Simulation summary

GGA-PBEsol predicts that GeSiO4 [Cmmm, orthorhombic] (lattice parameters set to SnSiO4 values) has a mean electron effective mass of 0.21 electron masses.
DFT-LDA gives Al2GaBN4 [I-42m, tetragonal] a mean electron effective mass of 0.38 electron masses.
mBJ gives antifluorite Na2O (pressure: 5 GPa) a mean electron effective mass of 0.55 electron masses.
RPBE gives InAlP2 [P3m1] a mean electron effective mass of 0.41 electron masses.
GGA-PBE predicts that Li2ZrN2 [P-3m1] (+0.8% biaxial strain in the (0001) plane) has a mean electron effective mass of 0.77 electron masses.
r²SCAN gives LuKS2 [R-3m, rhombohedral] a mean electron effective mass of 0.52 electron masses.
AM05 predicts that CuAu-ordered GaAlAs2 [P-4m2] (+1.6% uniaxial strain along [001], other dimensions held) (remark: doubtful) has a mean electron effective mass of 0.07 electron masses.
GLLB-SC predicts that NaCl-type CaS ((001) plane strained biaxially by -1.5%) (remark: doubtful) has a mean electron effective mass of 0.43 electron masses.
DFT-LDA predicts that ZnSiN2 [P3m1, trigonal] has a mean electron effective mass of 0.25 electron masses.
GGA-PBE predicts that B1 MgSe (under uniaxial strain of +3% in the [110] direction) has a mean electron effective mass of 0.29 electron masses.
GGA-PBE gives CaF2 [Fm-3m] (-2% biaxial strain in the (001) plane) a mean electron effective mass of 0.55 electron masses.
GGA-PBE predicts that Na3CsF4 [Pm-3m, cubic] has a mean electron effective mass of 0.54 electron masses.
GGA-PBEsol predicts that RbN3 [P4/mmm] has a mean electron effective mass of 0.62 electron masses.
r²SCAN gives In2ScAlN4 [R-3m, rhombohedral] a mean electron effective mass of 0.56 electron masses.
GGA-PBE gives tetragonal GaAgS2 a mean electron effective mass of 0.13 electron masses.
GGA-PBEsol gives MgSiS3 [R-3] a mean electron effective mass of 0.49 electron masses.
GGA-PBEsol predicts that AlScN2 [R-3m, rhombohedral] has a mean electron effective mass of 0.35 electron masses.
GGA-PBEsol predicts that Cs4ICl3 [Im-3m, cubic] has a mean electron effective mass of 0.33 electron masses.
r²SCAN gives AlGaP2 [P-4m2, tetragonal] (biaxially strained by +3.6% in the (110) plane, cell otherwise fixed) (remark: doubtful) a mean electron effective mass of 0.35 electron masses.
GGA-PBEsol gives rocksalt LiCl [Fm-3m, cubic] ((001) plane strained biaxially by +2.4%) a mean electron effective mass of 0.46 electron masses.
GGA-PBE gives CoVSi [F-43m, cubic] a mean electron effective mass of 0.33 electron masses.
GLLB-SC predicts that BeSO4 [I-4] (+2.4% biaxial strain in the (001) plane, other dimensions held) has a mean electron effective mass of 0.66 electron masses.
DFT-LDA predicts that B1 BaTe has a mean electron effective mass of 0.34 electron masses.
Experimentally, GaAs (F-43m) has an electron mass of 0.068 m_e (zincblende). DFT-LDA gives ZB GaAs a mean electron effective mass of 0.03 electron masses.
GGA-PBE gives Al2MgO4 spinel [Fd-3m, cubic] a mean electron effective mass of 0.38 electron masses.
r²SCAN predicts that CsNaS [P4/nmm] (at 1 GPa) has a mean electron effective mass of 0.62 electron masses.
GGA-PBE predicts that K2Te [Fm-3m, cubic] ((001) plane strained biaxially by +1%) has a mean electron effective mass of 0.29 electron masses.
vdW-DF-C09 gives InBPSb [R3m, rhombohedral] ((0001) plane strained biaxially by +3%) a mean electron effective mass of 0.16 electron masses.
mBJ gives MgGeN2 [P3m1, trigonal] a mean electron effective mass of 0.23 electron masses.
GGA-PBEsol gives GeSiC2 [P-4m2, tetragonal] a mean electron effective mass of 0.30 electron masses.
In experiments on CuCl (F-43m), the electron mass is 0.5 m_e (quoted handbook value). GGA-PBEsol gives wurtzite CuCl [P63mc] a mean electron effective mass of 0.21 electron masses.
PBEsol+U predicts that MgZnO2 [P-6m2] (-1% biaxial strain in the (0001) plane) has a mean electron effective mass of 0.28 electron masses.